Q: What does r2SCAN give for In2GeSe [I-42d]?
A: The lattice contribution to the thermal conductivity along a at 300 K (Boltzmann transport, r2SCAN functional) is 6.16 W/(m·K), the BTE-calculated b-direction phonon thermal conductivity κ_ph at 300 K in r2SCAN is 6.16 W/(m·K), the c-axis κ_lat at 300 K from first-principles Boltzmann transport (r²SCAN) is 5.99 W/(m·K), the r2SCAN BTE mean free path Λ_50 at 50% thermal conductivity accumulation at 300 K is 110.2 nm, the isotopically pure average lattice thermal conductivity at 300 K (r2SCAN, BTE) is 6.16 W/(m·K) and the relative weight of four-phonon processes in the scattering of heat-conducting phonons at 300 K (r2SCAN Boltzmann transport) is 17.3 %.

Task: estimate the r2SCAN result for CdGeO3 [C2/c].
Answer: lattice contribution to the thermal conductivity along a at 300 K (Boltzmann transport, r2SCAN functional) 3.51 W/(m·K), BTE-calculated b-direction phonon thermal conductivity κ_ph at 300 K in r2SCAN 3.03 W/(m·K), c-axis κ_lat at 300 K from first-principles Boltzmann transport (r²SCAN) 4.02 W/(m·K), r2SCAN BTE mean free path Λ_50 at 50% thermal conductivity accumulation at 300 K 29.6 nm, isotopically pure average lattice thermal conductivity at 300 K (r2SCAN, BTE) 3.64 W/(m·K) and relative weight of four-phonon processes in the scattering of heat-conducting phonons at 300 K (r2SCAN Boltzmann transport) 8.4 %

Task: estimate the r2SCAN result for Sr(N3)2 [Fddd].
Answer: lattice contribution to the thermal conductivity along a at 300 K (Boltzmann transport, r2SCAN functional) 1.60 W/(m·K), BTE-calculated b-direction phonon thermal conductivity κ_ph at 300 K in r2SCAN 1.88 W/(m·K), c-axis κ_lat at 300 K from first-principles Boltzmann transport (r²SCAN) 1.24 W/(m·K), r2SCAN BTE mean free path Λ_50 at 50% thermal conductivity accumulation at 300 K 10.1 nm, isotopically pure average lattice thermal conductivity at 300 K (r2SCAN, BTE) 1.58 W/(m·K) and relative weight of four-phonon processes in the scattering of heat-conducting phonons at 300 K (r2SCAN Boltzmann transport) 46.5 %

Q: What does r2SCAN give for Au4GeO4 [P4_2/n, No. 86]?
A: The lattice contribution to the thermal conductivity along a at 300 K (Boltzmann transport, r2SCAN functional) is 2.46 W/(m·K), the BTE-calculated b-direction phonon thermal conductivity κ_ph at 300 K in r2SCAN is 2.46 W/(m·K), the c-axis κ_lat at 300 K from first-principles Boltzmann transport (r²SCAN) is 1.81 W/(m·K), the r2SCAN BTE mean free path Λ_50 at 50% thermal conductivity accumulation at 300 K is 24.1 nm, the isotopically pure average lattice thermal conductivity at 300 K (r2SCAN, BTE) is 2.27 W/(m·K) and the relative weight of four-phonon processes in the scattering of heat-conducting phonons at 300 K (r2SCAN Boltzmann transport) is 14.2 %.

Task: estimate the r2SCAN result for Cu2InAlSe3S [P1].
Answer: lattice contribution to the thermal conductivity along a at 300 K (Boltzmann transport, r2SCAN functional) 5.08 W/(m·K), BTE-calculated b-direction phonon thermal conductivity κ_ph at 300 K in r2SCAN 4.92 W/(m·K), c-axis κ_lat at 300 K from first-principles Boltzmann transport (r²SCAN) 5.15 W/(m·K), r2SCAN BTE mean free path Λ_50 at 50% thermal conductivity accumulation at 300 K 185.5 nm, isotopically pure average lattice thermal conductivity at 300 K (r2SCAN, BTE) 4.99 W/(m·K) and relative weight of four-phonon processes in the scattering of heat-conducting phonons at 300 K (r2SCAN Boltzmann transport) 13.8 %

Q: What does r²SCAN+rVV10 give for Mg2CdZn2Se5 [Imm2]?
A: The lattice contribution to the thermal conductivity along a at 300 K (Boltzmann transport, r2SCAN functional) is 7.97 W/(m·K), the BTE-calculated b-direction phonon thermal conductivity κ_ph at 300 K in r2SCAN is 4.89 W/(m·K), the c-axis κ_lat at 300 K from first-principles Boltzmann transport (r²SCAN) is 6.56 W/(m·K), the r2SCAN BTE mean free path Λ_50 at 50% thermal conductivity accumulation at 300 K is 101.6 nm, the isotopically pure average lattice thermal conductivity at 300 K (r2SCAN, BTE) is 6.69 W/(m·K) and the 4ph share of heat-carrying phonon scattering at T = 300 K in vdW-corrected r2SCAN is 15.5 %.

Q: What does r2SCAN give for calcium selenate (CaSeO4) [Pbcn, No. 60]?
A: The lattice contribution to the thermal conductivity along a at 300 K (Boltzmann transport, r2SCAN functional) is 4.94 W/(m·K), the BTE-calculated b-direction phonon thermal conductivity κ_ph at 300 K in r2SCAN is 2.42 W/(m·K), the c-axis κ_lat at 300 K from first-principles Boltzmann transport (r²SCAN) is 6.35 W/(m·K), the r2SCAN BTE mean free path Λ_50 at 50% thermal conductivity accumulation at 300 K is 20.3 nm, the isotopically pure average lattice thermal conductivity at 300 K (r2SCAN, BTE) is 4.63 W/(m·K) and the relative weight of four-phonon processes in the scattering of heat-conducting phonons at 300 K (r2SCAN Boltzmann transport) is 4.0 %.

Q: What does r2SCAN give for Hf3SnO8 [P2, No. 3]?
A: The lattice contribution to the thermal conductivity along a at 300 K (Boltzmann transport, r2SCAN functional) is 13.01 W/(m·K), the BTE-calculated b-direction phonon thermal conductivity κ_ph at 300 K in r2SCAN is 8.49 W/(m·K), the c-axis κ_lat at 300 K from first-principles Boltzmann transport (r²SCAN) is 12.74 W/(m·K), the r2SCAN BTE mean free path Λ_50 at 50% thermal conductivity accumulation at 300 K is 58.7 nm, the isotopically pure average lattice thermal conductivity at 300 K (r2SCAN, BTE) is 11.48 W/(m·K) and the relative weight of four-phonon processes in the scattering of heat-conducting phonons at 300 K (r2SCAN Boltzmann transport) is 3.0 %.

Task: estimate the r²SCAN+rVV10 result for Sr3Ge2P4 [P2_1/c, No. 14].
Answer: lattice contribution to the thermal conductivity along a at 300 K (Boltzmann transport, r2SCAN functional) 4.39 W/(m·K), BTE-calculated b-direction phonon thermal conductivity κ_ph at 300 K in r2SCAN 4.02 W/(m·K), c-axis κ_lat at 300 K from first-principles Boltzmann transport (r²SCAN) 5.17 W/(m·K), r2SCAN BTE mean free path Λ_50 at 50% thermal conductivity accumulation at 300 K 67.0 nm, isotopically pure average lattice thermal conductivity at 300 K (r2SCAN, BTE) 4.56 W/(m·K) and relative weight of four-phonon processes in the scattering of heat-conducting phonons at 300 K (r2SCAN Boltzmann transport) 4.1 %

Task: estimate the r2SCAN result for chalcopyrite CdSnP2 [I-42d].
Answer: lattice contribution to the thermal conductivity along a at 300 K (Boltzmann transport, r2SCAN functional) 16.97 W/(m·K), BTE-calculated b-direction phonon thermal conductivity κ_ph at 300 K in r2SCAN 16.97 W/(m·K), c-axis κ_lat at 300 K from first-principles Boltzmann transport (r²SCAN) 17.60 W/(m·K), r2SCAN BTE mean free path Λ_50 at 50% thermal conductivity accumulation at 300 K 330.4 nm, isotopically pure average lattice thermal conductivity at 300 K (r2SCAN, BTE) 17.94 W/(m·K) and relative weight of four-phonon processes in the scattering of heat-conducting phonons at 300 K (r2SCAN Boltzmann transport) 16.4 %
Measurements on it find a thermal conductivity of 14 W/(m K) (chalcopyrite, 300 K).

Q: What does r2SCAN give for Ca4GeN4 [P21/c]?
A: The lattice contribution to the thermal conductivity along a at 300 K (Boltzmann transport, r2SCAN functional) is 4.22 W/(m·K), the BTE-calculated b-direction phonon thermal conductivity κ_ph at 300 K in r2SCAN is 3.38 W/(m·K), the c-axis κ_lat at 300 K from first-principles Boltzmann transport (r²SCAN) is 3.37 W/(m·K), the r2SCAN BTE mean free path Λ_50 at 50% thermal conductivity accumulation at 300 K is 35.2 nm, the isotopically pure average lattice thermal conductivity at 300 K (r2SCAN, BTE) is 3.73 W/(m·K) and the relative weight of four-phonon processes in the scattering of heat-conducting phonons at 300 K (r2SCAN Boltzmann transport) is 4.8 %.

Q: What does r2SCAN give for Li2HgSiSe4 [I-42m]?
A: The lattice contribution to the thermal conductivity along a at 300 K (Boltzmann transport, r2SCAN functional) is 2.24 W/(m·K), the BTE-calculated b-direction phonon thermal conductivity κ_ph at 300 K in r2SCAN is 2.24 W/(m·K), the c-axis κ_lat at 300 K from first-principles Boltzmann transport (r²SCAN) is 1.70 W/(m·K), the r2SCAN BTE mean free path Λ_50 at 50% thermal conductivity accumulation at 300 K is 26.6 nm, the isotopically pure average lattice thermal conductivity at 300 K (r2SCAN, BTE) is 2.10 W/(m·K) and the relative weight of four-phonon processes in the scattering of heat-conducting phonons at 300 K (r2SCAN Boltzmann transport) is 22.8 %.

Task: estimate the r2SCAN result for ZnBeO2 [I-42d, No. 122].
Answer: lattice contribution to the thermal conductivity along a at 300 K (Boltzmann transport, r2SCAN functional) 28.30 W/(m·K), BTE-calculated b-direction phonon thermal conductivity κ_ph at 300 K in r2SCAN 28.30 W/(m·K), c-axis κ_lat at 300 K from first-principles Boltzmann transport (r²SCAN) 23.50 W/(m·K), r2SCAN BTE mean free path Λ_50 at 50% thermal conductivity accumulation at 300 K 156.5 nm, isotopically pure average lattice thermal conductivity at 300 K (r2SCAN, BTE) 28.25 W/(m·K) and relative weight of four-phonon processes in the scattering of heat-conducting phonons at 300 K (r2SCAN Boltzmann transport) 4.1 %

Task: estimate the r2SCAN result for V2SiO5 [I4_1/amd, No. 141] (remark: without scattering by spins).
Answer: lattice contribution to the thermal conductivity along a at 300 K (Boltzmann transport, r2SCAN functional) 11.44 W/(m·K), BTE-calculated b-direction phonon thermal conductivity κ_ph at 300 K in r2SCAN 11.44 W/(m·K), c-axis κ_lat at 300 K from first-principles Boltzmann transport (r²SCAN) 5.28 W/(m·K), isotopically pure average lattice thermal conductivity at 300 K (r2SCAN, BTE) 9.40 W/(m·K) and phonon thermal conductivity κ_ph in the direction where it is highest, from the Boltzmann equation with r2SCAN at 300 K 11.44 W/(m·K)

Task: estimate the r2SCAN result for magnesium zirconium trioxide (MgZrO3) [R3c, No. 161].
Answer: lattice contribution to the thermal conductivity along a at 300 K (Boltzmann transport, r2SCAN functional) 10.27 W/(m·K), BTE-calculated b-direction phonon thermal conductivity κ_ph at 300 K in r2SCAN 10.27 W/(m·K), c-axis κ_lat at 300 K from first-principles Boltzmann transport (r²SCAN) 11.26 W/(m·K), r2SCAN BTE mean free path Λ_50 at 50% thermal conductivity accumulation at 300 K 50.5 nm, isotopically pure average lattice thermal conductivity at 300 K (r2SCAN, BTE) 10.75 W/(m·K) and relative weight of four-phonon processes in the scattering of heat-conducting phonons at 300 K (r2SCAN Boltzmann transport) 3.3 %

Q: What does r2SCAN give for EuB2S4 [P21/c] (remark: without scattering by spins)?
A: The lattice contribution to the thermal conductivity along a at 300 K (Boltzmann transport, r2SCAN functional) is 1.82 W/(m·K), the BTE-calculated b-direction phonon thermal conductivity κ_ph at 300 K in r2SCAN is 2.06 W/(m·K), the c-axis κ_lat at 300 K from first-principles Boltzmann transport (r²SCAN) is 2.88 W/(m·K), the isotopically pure average lattice thermal conductivity at 300 K (r2SCAN, BTE) is 2.19 W/(m·K) and the phonon thermal conductivity κ_ph in the direction where it is highest, from the Boltzmann equation with r2SCAN at 300 K is 2.92 W/(m·K).

Task: estimate the r2SCAN result for chalcopyrite zinc germanium diarsenide.
Answer: lattice contribution to the thermal conductivity along a at 300 K (Boltzmann transport, r2SCAN functional) 19.30 W/(m·K), BTE-calculated b-direction phonon thermal conductivity κ_ph at 300 K in r2SCAN 19.30 W/(m·K), c-axis κ_lat at 300 K from first-principles Boltzmann transport (r²SCAN) 20.18 W/(m·K), r2SCAN BTE mean free path Λ_50 at 50% thermal conductivity accumulation at 300 K 209.9 nm, isotopically pure average lattice thermal conductivity at 300 K (r2SCAN, BTE) 20.21 W/(m·K) and relative weight of four-phonon processes in the scattering of heat-conducting phonons at 300 K (r2SCAN Boltzmann transport) 8.5 %
Measurements on ZnGeAs2 (I-42d) find a thermal conductivity of 11 W/(m K) (300 K) and a thermal conductivity of 0.11 W/(cm K), or 11 W/(m K) (300 K).

Q: What does r2SCAN give for ordered Mg0.5Cd0.5S [P-4m2, No. 115]?
A: The lattice contribution to the thermal conductivity along a at 300 K (Boltzmann transport, r2SCAN functional) is 13.14 W/(m·K), the BTE-calculated b-direction phonon thermal conductivity κ_ph at 300 K in r2SCAN is 13.14 W/(m·K), the c-axis κ_lat at 300 K from first-principles Boltzmann transport (r²SCAN) is 9.76 W/(m·K), the r2SCAN BTE mean free path Λ_50 at 50% thermal conductivity accumulation at 300 K is 96.7 nm, the isotopically pure average lattice thermal conductivity at 300 K (r2SCAN, BTE) is 12.41 W/(m·K) and the relative weight of four-phonon processes in the scattering of heat-conducting phonons at 300 K (r2SCAN Boltzmann transport) is 13.9 %.

Q: What does r2SCAN give for PbCu2FeTe4 [I-42m, No. 121] (remark: without scattering by electrons or spins; metallic, and in good metals electrons carry most of the heat; the lattice part leaves out scattering by electrons, so may be too high)?
A: The lattice contribution to the thermal conductivity along a at 300 K (Boltzmann transport, r2SCAN functional) is 4.21 W/(m·K), the BTE-calculated b-direction phonon thermal conductivity κ_ph at 300 K in r2SCAN is 4.21 W/(m·K), the c-axis κ_lat at 300 K from first-principles Boltzmann transport (r²SCAN) is 3.52 W/(m·K), the isotopically pure average lattice thermal conductivity at 300 K (r2SCAN, BTE) is 4.02 W/(m·K) and the phonon thermal conductivity κ_ph in the direction where it is highest, from the Boltzmann equation with r2SCAN at 300 K is 4.21 W/(m·K).

Q: What does r2SCAN give for monoclinic wolframite scandium orthoniobate?
A: The lattice contribution to the thermal conductivity along a at 300 K (Boltzmann transport, r2SCAN functional) is 8.80 W/(m·K), the BTE-calculated b-direction phonon thermal conductivity κ_ph at 300 K in r2SCAN is 5.71 W/(m·K), the c-axis κ_lat at 300 K from first-principles Boltzmann transport (r²SCAN) is 10.48 W/(m·K), the r2SCAN BTE mean free path Λ_50 at 50% thermal conductivity accumulation at 300 K is 22.7 nm, the isotopically pure average lattice thermal conductivity at 300 K (r2SCAN, BTE) is 8.34 W/(m·K) and the relative weight of four-phonon processes in the scattering of heat-conducting phonons at 300 K (r2SCAN Boltzmann transport) is 3.8 %.

Task: estimate the r2SCAN result for AlSiO3 [P-31m, No. 162].
Answer: lattice contribution to the thermal conductivity along a at 300 K (Boltzmann transport, r2SCAN functional) 68.68 W/(m·K), BTE-calculated b-direction phonon thermal conductivity κ_ph at 300 K in r2SCAN 68.68 W/(m·K), c-axis κ_lat at 300 K from first-principles Boltzmann transport (r²SCAN) 45.72 W/(m·K), r2SCAN BTE mean free path Λ_50 at 50% thermal conductivity accumulation at 300 K 140.1 nm, isotopically pure average lattice thermal conductivity at 300 K (r2SCAN, BTE) 61.37 W/(m·K) and relative weight of four-phonon processes in the scattering of heat-conducting phonons at 300 K (r2SCAN Boltzmann transport) 1.7 %

Task: estimate the r2SCAN result for Cd4OS3 [Pmn21].
Answer: lattice contribution to the thermal conductivity along a at 300 K (Boltzmann transport, r2SCAN functional) 5.25 W/(m·K), BTE-calculated b-direction phonon thermal conductivity κ_ph at 300 K in r2SCAN 4.81 W/(m·K), c-axis κ_lat at 300 K from first-principles Boltzmann transport (r²SCAN) 5.90 W/(m·K), r2SCAN BTE mean free path Λ_50 at 50% thermal conductivity accumulation at 300 K 75.1 nm, isotopically pure average lattice thermal conductivity at 300 K (r2SCAN, BTE) 5.45 W/(m·K) and relative weight of four-phonon processes in the scattering of heat-conducting phonons at 300 K (r2SCAN Boltzmann transport) 20.6 %

Q: What does r2SCAN give for BaCu2O2 [I41/amd]?
A: The lattice contribution to the thermal conductivity along a at 300 K (Boltzmann transport, r2SCAN functional) is 3.17 W/(m·K), the BTE-calculated b-direction phonon thermal conductivity κ_ph at 300 K in r2SCAN is 3.17 W/(m·K), the c-axis κ_lat at 300 K from first-principles Boltzmann transport (r²SCAN) is 2.30 W/(m·K), the r2SCAN BTE mean free path Λ_50 at 50% thermal conductivity accumulation at 300 K is 11.2 nm, the isotopically pure average lattice thermal conductivity at 300 K (r2SCAN, BTE) is 2.90 W/(m·K) and the relative weight of four-phonon processes in the scattering of heat-conducting phonons at 300 K (r2SCAN Boltzmann transport) is 15.3 %.

Task: estimate the r²SCAN+rVV10 result for Cd4TeSe3 [Pmm2].
Answer: lattice contribution to the thermal conductivity along a at 300 K (Boltzmann transport, r2SCAN functional) 3.89 W/(m·K), BTE-calculated b-direction phonon thermal conductivity κ_ph at 300 K in r2SCAN 3.48 W/(m·K), c-axis κ_lat at 300 K from first-principles Boltzmann transport (r²SCAN) 3.91 W/(m·K), r2SCAN BTE mean free path Λ_50 at 50% thermal conductivity accumulation at 300 K 99.0 nm, isotopically pure average lattice thermal conductivity at 300 K (r2SCAN, BTE) 3.80 W/(m·K) and relative weight of four-phonon processes in the scattering of heat-conducting phonons at 300 K (r2SCAN Boltzmann transport) 31.0 %

Task: estimate the r2SCAN result for zircon-type erbium vanadate.
Answer: lattice contribution to the thermal conductivity along a at 300 K (Boltzmann transport, r2SCAN functional) 7.27 W/(m·K), BTE-calculated b-direction phonon thermal conductivity κ_ph at 300 K in r2SCAN 7.27 W/(m·K), c-axis κ_lat at 300 K from first-principles Boltzmann transport (r²SCAN) 8.98 W/(m·K), r2SCAN BTE mean free path Λ_50 at 50% thermal conductivity accumulation at 300 K 33.1 nm, isotopically pure average lattice thermal conductivity at 300 K (r2SCAN, BTE) 7.86 W/(m·K) and relative weight of four-phonon processes in the scattering of heat-conducting phonons at 300 K (r2SCAN Boltzmann transport) 6.0 %

Task: estimate the r2SCAN result for La3BeCrS7 [P6_3, No. 173] (remark: without scattering by spins).
Answer: lattice contribution to the thermal conductivity along a at 300 K (Boltzmann transport, r2SCAN functional) 1.93 W/(m·K), BTE-calculated b-direction phonon thermal conductivity κ_ph at 300 K in r2SCAN 1.93 W/(m·K), c-axis κ_lat at 300 K from first-principles Boltzmann transport (r²SCAN) 3.60 W/(m·K), isotopically pure average lattice thermal conductivity at 300 K (r2SCAN, BTE) 2.52 W/(m·K) and phonon thermal conductivity κ_ph in the direction where it is highest, from the Boltzmann equation with r2SCAN at 300 K 3.60 W/(m·K)

Q: What does r2SCAN give for hafnium(IV) oxide (HfO2) [Pca2_1, No. 29]?
A: The lattice contribution to the thermal conductivity along a at 300 K (Boltzmann transport, r2SCAN functional) is 10.26 W/(m·K), the BTE-calculated b-direction phonon thermal conductivity κ_ph at 300 K in r2SCAN is 10.44 W/(m·K), the c-axis κ_lat at 300 K from first-principles Boltzmann transport (r²SCAN) is 12.37 W/(m·K), the r2SCAN BTE mean free path Λ_50 at 50% thermal conductivity accumulation at 300 K is 44.8 nm, the isotopically pure average lattice thermal conductivity at 300 K (r2SCAN, BTE) is 11.07 W/(m·K) and the relative weight of four-phonon processes in the scattering of heat-conducting phonons at 300 K (r2SCAN Boltzmann transport) is 2.7 %.
Experimentally, HfO2 (phase not stated) has a thermal conductivity of 1.14 W/(m K) (298 to 698 K) and a thermal conductivity of 1.67 W/(m K) (311 K).

Task: estimate the r²SCAN+rVV10 result for LaHI2 [P6_3/mmc, No. 194].
Answer: lattice contribution to the thermal conductivity along a at 300 K (Boltzmann transport, r2SCAN functional) 7.44 W/(m·K), BTE-calculated b-direction phonon thermal conductivity κ_ph at 300 K in r2SCAN 7.44 W/(m·K), c-axis κ_lat at 300 K from first-principles Boltzmann transport (r²SCAN) 1.14 W/(m·K), r2SCAN BTE mean free path Λ_50 at 50% thermal conductivity accumulation at 300 K 47.9 nm, isotopically pure average lattice thermal conductivity at 300 K (r2SCAN, BTE) 5.36 W/(m·K) and relative weight of four-phonon processes in the scattering of heat-conducting phonons at 300 K (r2SCAN Boltzmann transport) 7.4 %

Q: What does r2SCAN give for Gd3As2Te [P-3m1] (remark: without scattering by electrons or spins; metallic, and in good metals electrons carry most of the heat; the lattice part leaves out scattering by electrons, so may be too high)?
A: The lattice contribution to the thermal conductivity along a at 300 K (Boltzmann transport, r2SCAN functional) is 11.88 W/(m·K), the BTE-calculated b-direction phonon thermal conductivity κ_ph at 300 K in r2SCAN is 11.88 W/(m·K), the c-axis κ_lat at 300 K from first-principles Boltzmann transport (r²SCAN) is 11.05 W/(m·K), the isotopically pure average lattice thermal conductivity at 300 K (r2SCAN, BTE) is 12.14 W/(m·K) and the phonon thermal conductivity κ_ph in the direction where it is highest, from the Boltzmann equation with r2SCAN at 300 K is 11.88 W/(m·K).

Q: What does r2SCAN give for Sr3Ag2O5 [Immm, No. 71] (remark: without scattering by electrons or spins)?
A: The lattice contribution to the thermal conductivity along a at 300 K (Boltzmann transport, r2SCAN functional) is 2.95 W/(m·K), the BTE-calculated b-direction phonon thermal conductivity κ_ph at 300 K in r2SCAN is 4.61 W/(m·K), the c-axis κ_lat at 300 K from first-principles Boltzmann transport (r²SCAN) is 3.40 W/(m·K), the isotopically pure average lattice thermal conductivity at 300 K (r2SCAN, BTE) is 3.66 W/(m·K) and the phonon thermal conductivity κ_ph in the direction where it is highest, from the Boltzmann equation with r2SCAN at 300 K is 4.61 W/(m·K).

Task: estimate the r²SCAN+rVV10 result for CuNiSbS3 [P212121].
Answer: lattice contribution to the thermal conductivity along a at 300 K (Boltzmann transport, r2SCAN functional) 2.25 W/(m·K), BTE-calculated b-direction phonon thermal conductivity κ_ph at 300 K in r2SCAN 3.72 W/(m·K), c-axis κ_lat at 300 K from first-principles Boltzmann transport (r²SCAN) 2.22 W/(m·K), r2SCAN BTE mean free path Λ_50 at 50% thermal conductivity accumulation at 300 K 71.5 nm, isotopically pure average lattice thermal conductivity at 300 K (r2SCAN, BTE) 2.76 W/(m·K) and relative weight of four-phonon processes in the scattering of heat-conducting phonons at 300 K (r2SCAN Boltzmann transport) 10.4 %

Task: estimate the r2SCAN result for Cu2CdSiSe4 [Pmn21].
Answer: lattice contribution to the thermal conductivity along a at 300 K (Boltzmann transport, r2SCAN functional) 3.14 W/(m·K), BTE-calculated b-direction phonon thermal conductivity κ_ph at 300 K in r2SCAN 2.25 W/(m·K), c-axis κ_lat at 300 K from first-principles Boltzmann transport (r²SCAN) 3.26 W/(m·K), r2SCAN BTE mean free path Λ_50 at 50% thermal conductivity accumulation at 300 K 135.6 nm, isotopically pure average lattice thermal conductivity at 300 K (r2SCAN, BTE) 2.91 W/(m·K) and relative weight of four-phonon processes in the scattering of heat-conducting phonons at 300 K (r2SCAN Boltzmann transport) 14.0 %